In the lab, Dy4Ba3O9 (R3) shows a volume of 17.13 Å³/atom (diffraction). Calculations on Dy4Ba3O9 [P3, #143] with r2SCAN meta-GGA yield a cell volume per atom of 17 Å³/atom.
With r2SCAN meta-GGA, we obtain for Ni3Ta3BP2 [P-62m, #189] a cell volume per atom of 12 Å³/atom.
Calculations on Co2HgO4 [Fd-3m, #227] (NM calculation) with r2SCAN meta-GGA yield a cell volume per atom of 11 Å³/atom.
Calculations on Cu3MnS4 [P-43m] with r2SCAN meta-GGA yield a cell volume per atom of 20 Å³/atom.
Experiment gives Fe2CoGa (Fm-3m) a volume of 11.99 Å³/atom (diffraction). With GGA-PBE, we obtain for Fe2CoGa [F-43m] a cell volume per atom of 12 Å³/atom.
With r2SCAN meta-GGA, we obtain for GaCuGe2N4 [Pc, #7] a cell volume per atom of 11 Å³/atom.
Calculations on FeSbO4 [P2/c, #13] with r2SCAN meta-GGA yield a cell volume per atom of 11 Å³/atom.
Calculations on Fe2SiP [Pmn21, #31] with r2SCAN meta-GGA yield a cell volume per atom of 12 Å³/atom.
With r2SCAN meta-GGA, we obtain for AuNaSe [Cmcm, #63] a cell volume per atom of 25 Å³/atom.
Calculations on Ba2AuAs [R-3m] with r2SCAN meta-GGA yield a cell volume per atom of 38 Å³/atom.
With r2SCAN meta-GGA, we obtain for MnCoRb2S4 [C2, #5] a cell volume per atom of 27 Å³/atom.
Calculations on Pa2Mo2O11 [R-3m] with r2SCAN meta-GGA yield a cell volume per atom of 21 Å³/atom.
Calculations on Hg3PI3 [Pm, #6] with r²SCAN+rVV10 yield a cell volume per atom of 34 Å³/atom.
With r2SCAN meta-GGA, we obtain for ReTiLaKO6 [P42/mmc, #131] a cell volume per atom of 12 Å³/atom.
With r2SCAN meta-GGA, we obtain for PbSrF4 [P4/mmm, #123] a cell volume per atom of 17 Å³/atom.
Calculations on Al3ZrYC4 [P63mc, #186] with r2SCAN meta-GGA yield a cell volume per atom of 13 Å³/atom.
With r²SCAN+rVV10, we obtain for V5K4O14 [C2, #5] a cell volume per atom of 16 Å³/atom.
As measured, AlO2H (Pnma) has a volume of 7.37 Å³/atom (diffraction). Calculations on AlO2H [R3m, #160] with optB86b-vdW yield a cell volume per atom of 8 Å³/atom.
With GGA-PBE, we obtain for PdHfSb [Pnma, #62] a cell volume per atom of 20 Å³/atom.
When TlNd (Pm-3m) is measured, the volume is 28.49 Å³/atom (diffraction). With GGA-PBE, we obtain for TlNd [Cmcm, #63] a cell volume per atom of 32 Å³/atom.
With r2SCAN meta-GGA, we obtain for Os2VTa3Ge3 [Amm2, #38] a cell volume per atom of 15 Å³/atom.
With r2SCAN meta-GGA, we obtain for Cu3Ni4Y12 [Immm, #71] a cell volume per atom of 24 Å³/atom.
With r²SCAN+rVV10, we obtain for BeP2O4F4 [I4122, #98] a cell volume per atom of 25 Å³/atom.
With optB86b-vdW, we obtain for Lu3YTeSe5 [Cm] a cell volume per atom of 28 Å³/atom.